Task: estimate the r²SCAN result for Al₂AsSb in P3m1, no. 156.
Answer: hole mass (harmonic mean over directions) 0.262 m_e, shear modulus (Hill average) 36.66 GPa, Young's modulus (Hill average) 92.24 GPa, elastic constant C11 116.3 GPa and elastic constant C12 41.25 GPa

Task: estimate the mBJ result for Ca₂ZrTiO₆ in P4/mmm, no. 123 (remark: doubtful).
Answer: hole mass (harmonic mean over directions) 1.732 m_e

Task: estimate the GGA-PBE result for ZrGeO₄ in P4̄m2, no. 115 (remark: doubtful).
Answer: hole mass (harmonic mean over directions) 1.543 m_e

Q: What does DFT-LDA give for Ga₂AlP₂Sb in Imm2, no. 44?
A: The hole mass (harmonic mean over directions) is 0.182 m_e, the shear modulus (Hill average) is 44.54 GPa and the Young's modulus (Hill average) is 111.7 GPa.

Task: estimate the GGA-PBEsol result for GaAl₃As₃Sb in Imm2, no. 44 (remark: doubtful: the gap is so narrow that the bands may be inverted).
Answer: hole mass (harmonic mean over directions) 0.174 m_e

Q: What does AM05 give for GeTiO₃ in P4mm, no. 99?
A: The hole mass (harmonic mean over directions) is 0.645 m_e.

Task: estimate the r²SCAN result for cubic CsPbBr₃ (+3% strain along [110], no Poisson relaxation).
Answer: hole mass (harmonic mean over directions) 0.191 m_e, energy relative to the unstrained cell 3.418 meV/atom and uniaxial stress, positive in tension 0.913 GPa
Experimentally, unstrained CsPbBr3 (Pnma) has a hole mass of 0.26 m_e (angle-resolved photoelectron spectroscopy).

Task: estimate the GGA-PBE result for BaSr₂Ti₃O₉ in P3̄m1, no. 164 (+2% biaxial (0001) strain at constant perpendicular cell length).
Answer: hole mass (harmonic mean over directions) 1.226 m_e, energy relative to the unstrained cell 11.60 meV/atom and mean in-plane stress, positive in tension 7.437 GPa

Q: What does GGA-PBE give for Mg₃Y₂As₄ in P4̄3m, no. 215 (biaxial ε_∥ = -0.75%, (001) plane)?
A: The hole mass (harmonic mean over directions) is 0.478 m_e, the energy relative to the unstrained cell is 0.863 meV/atom and the mean in-plane stress, positive in tension is -0.616 GPa.

Task: estimate the GGA-PBE result for Mg₃ZnS₂Se₂ in I4/mmm, no. 139 (+1.5% [100] uniaxial strain) (remark: doubtful: the gap is so narrow that the bands may be inverted).
Answer: hole mass (harmonic mean over directions) 0.419 m_e

Q: What does GGA-PBEsol give for double perovskite Cs₂NaYCl₆ (under 1 GPa) (remark: doubtful)?
A: The hole mass (harmonic mean over directions) is 1.640 m_e.

Task: estimate the r²SCAN result for Mg3CdO4 in Pm-3m (on the lattice of Mg3NiO4) (remark: doubtful).
Answer: hole mass (harmonic mean over directions) 0.561 m_e

Q: What does PBE+U give for SiGeO₄ in F4̄3m, no. 216 (remark: doubtful)?
A: The hole mass (harmonic mean over directions) is 1.742 m_e.

Q: What does r2SCAN+rVV10 give for CdSnO₂ in P4/nmm, no. 129 (under 1 GPa)?
A: The hole mass (harmonic mean over directions) is 0.606 m_e.

Q: What does GGA-PBE give for Lu₄AlNbO₁₀ in Cc, no. 9 (biaxial ε_∥ = -2.4%, (100) plane) (remark: doubtful)?
A: The hole mass (harmonic mean over directions) is 4.550 m_e and the energy relative to the unstrained cell is 7.231 meV/atom.

Q: What does WC give for cubic AlF₃ (remark: doubtful)?
A: The hole mass (harmonic mean over directions) is 2.268 m_e.